According to LDA, SnGe4S2Se3 in R3m, no. 160 (under biaxial strain of -1% in the (10-10) plane) has a cell length a of 3.927 angstrom, a lattice parameter c of 48.22 angstrom, a density of 5.575 g cm⁻³, an average nearest-neighbor distance of 2.613 angstrom, a min. Sn–1NN distance of 2.710 angstrom and a longest Sn bond length in the first coordination shell of 2.865 angstrom. According to PBEsol, MnCuO2 in P-1, no. 2 (under biaxial strain of +1.5% in the (001) plane) has a magnetization M of 0.00 μ_B/atom. At the LDA level, cubic perovskite CsCaCl3 in Pm-3m (+1.5% biaxial strain in the (110) plane) shows a lowest ω_opt(Γ) (< 0 if imaginary) of 43.08 1/cm. According to PBE+D3(BJ), SnVS4 in P2/m, no. 10 (under biaxial strain of -3% in the (100) plane) has a cell length a of 5.598 angstrom, a b of 3.343 angstrom, a lattice parameter c of 6.079 angstrom, a density of 4.349 g cm⁻³, an average nearest-neighbor distance of 2.397 angstrom and a min. V–1NN distance of 2.365 angstrom. According to PBE+D3(BJ), Al2Ga6TeSe7 in P3m1, no. 156 (under biaxial strain of -1% in the (10-10) plane) has a m_h* (harmonic average over directions) of 0.272 m0, a strain-induced change in total energy of 1.299 meV atom⁻¹ and a mean in-plane stress σ_∥ (positive = tensile) of -0.724 GPa. According to PBEsol, chalcopyrite silver thiogallate in I-42d, no. 122 has a lowest ω_opt(Γ) (< 0 if imaginary) of 34.81 1/cm. According to MACE-MPA-0 (machine-learned potential), Pb4SSe2Te in Cm, no. 8 (under biaxial strain of -0.75% in the (100) plane) has a volume of 30.6 Å³ per atom. According to optB88-vdW, Cu6AgCo in P4/mmm, no. 123 (under biaxial strain of -3% in the (001) plane) has a magnetization M of 0.13 μ_B/atom. At the PBE+U level, SnMn3O8 in P6_3mc, no. 186 shows a computed gap between occupied and unoccupied bands at the sampled k-points (may overestimate the band gap, reported as 0 below 0.1 eV) of 1.47 eV. In the lab, Al2O3 (R-3c) shows a volume of 8.47 Å³/atom (diffraction). According to LDA, corundum (aluminum oxide) has a volume of 8.3 Å³ per atom. At the PBEsol level, IrCo5 in C2/m shows a ΔH_f of 0.05 eV per atom. At the PBE level, Al2LuLaO6 in I-42m, no. 121 (under biaxial strain of +1% in the (001) plane) shows a strain-induced change in total energy of 1.938 meV atom⁻¹ and a mean in-plane stress σ_∥ (positive = tensile) of 2.851 GPa.